Simulation summary

formula  symmetry  case  functional  theoretical band gap [eV]  observed
hcp Hf  P63/mmc  -  GGA-PBEsol  0.0  band gap = 0 eV (a metal, no gap)
ZrSnS3Se  P3m1  -  PBE+D3(BJ)  0.5  -
SZO  P4mm  -  PBE0@PBE  6.0  -
NaH6TeO6F  R3  -2.4% strain along [0001], no Poisson relaxation  HSE06@PBE  5.5  -